Computed values

DFT (PBEsol) gives Ta2TiW5 [Pmm2] (remark: without LO-TO splitting) an ω$_{max}$(Γ) of 316 cm-1.
HSE06+D3 gives S [P3$_2$21] (-0.75% uniaxial strain parallel to [0001]) (remark: without LO-TO splitting) an ω$_{max}$(Γ) of 526 cm-1. As measured, unstrained S (Fddd) has a highest zone-centre phonon of 477 cm⁻¹ (the highest of the modes with A_g symmetry, below 20 K, by vibrational spectroscopy).